Simulation summary

Crystal; Symmetry; Theory; Refractive index; Birefringence; lab value
cubic perovskite NaMgF3; -; r2SCAN, of the electrons alone, at long wavelengths; 1.368; 0.000; "NaMgF3 (neighborite): refractive index 1.364 (at 589 nm, single value for anisotropic crystal); NaMgF3 (neighborite, Pnma): size of the birefringence 0.003 (at 589 nm)"
CeP2O7; Pca2_1; r2SCAN, of the electrons alone, at long wavelengths; 1.834; 0.021; -
orthorhombic HCN; Imm2; r2SCAN, of the electrons alone, at long wavelengths; 1.433; 0.240; HCN (Imm2): refractive index 1.428 (film, at 670 nm, 120 K, two-angle laser interferometry)
Ba4PtS3; Pm-3m; r2SCAN, of the electrons alone, at long wavelengths; 2.348; 0.000; -
CuAlBr4; P-42c; r2SCAN, of the electrons alone; 1.831; 0.044; -
Na2MgGeS4; I-42m; r2SCAN, of the electrons alone, at long wavelengths; 2.116; 0.122; -
rutile-type ZrO2; -; PBEsol, of the electrons alone; 2.268; 0.140; ZrO2 (phase not stated): refractive index 2.05 (at 525 nm, approximate, for 500-550 nm), size of the birefringence 0.07
LiRaF3; Pm-3m; r2SCAN, of the electrons alone, at long wavelengths; 1.600; 0.000; -
KGeIO6; P312; r2SCAN, of the electrons alone, at long wavelengths; 1.702; 0.251; -
RbCdZrF7; Cmcm; r2SCAN, of the electrons alone, at long wavelengths; 1.501; 0.021; -
Na5LuW4O16; C2/m; r2SCAN, of the electrons alone, at long wavelengths; 1.687; 0.104; -
ordered Na0.5Li0.5TaN2; R-3m; r2SCAN, of the electrons alone, at long wavelengths; 2.845; 1.085; -